First-principles data

TaTi (Cmmm) / r2SCAN / density of states at the Fermi level: 1.678 states/eV per atom / average band velocity magnitude at EF: 3.675 10⁵ m/s / relative energy vs. the P3m1 polymorph: -84.62 meV/atom
Ni6FeMn (P4/mmm) / PET-OMat-S (machine-learned potential) / atomic volume: 11.2 Å³ per atom
GeSi7 (Pmm2), +1.5% shear strain between [100] and [010] / HSE06 / calculated lowest direct bandgap: 1.225 eV
Fe3RuSi4 (R3), -1% biaxial strain in the (0001) plane / PBE / atomic volume: 11.5 Å³ per atom
AgGa (Pm-3m) / PBEsol / ρ: 8.721 g/cm3 / average nearest-neighbor distance ⟨dNN⟩: 2.800 angstrom / a-axis length: 3.234 angstrom / mean distance d_avg of the 8 nearest atoms from the Ga site: 2.800 angstrom; vs expt.: a = 3.171 Å (diffraction)
In4SbP3 (P-43m) / r2SCAN+D3(BJ)-ATM / atomic volume: 27.6 Å³ per atom
AsI3 (R-3) / r2SCAN+rVV10 / calculated lowest direct bandgap: 2.171 eV
Al3InO6 (R3) / GW (G0W0 from PBE) / calculated lowest direct bandgap: 5.647 eV
Ge7Si (P3m1), +3% biaxial strain in the (0001) plane, other dimensions held / PET-MAD-S 1.6 (machine-learned potential) / energy relative to the unstrained structure: 18.94 meV/atom / average in-plane stress (tensile positive): 4.189 GPa
W3Mo5 (C2), +2.4% biaxial strain in the (001) plane / EAM (force field) / atomic volume: 16.2 Å³ per atom
Ni2PtGeSi2 (Pmm2) / PBEsol / DOS near EF (about ±0.4 eV): 0.267 states/eV per atom / Voigt–Reuss–Hill shear modulus: 58.04 GPa / VRH-averaged elastic modulus E: 156.9 GPa
PtSnS4 (P2/m) / PBE+D3(BJ) / hole effective mass mh* harmonically averaged over directions: 0.504 m_0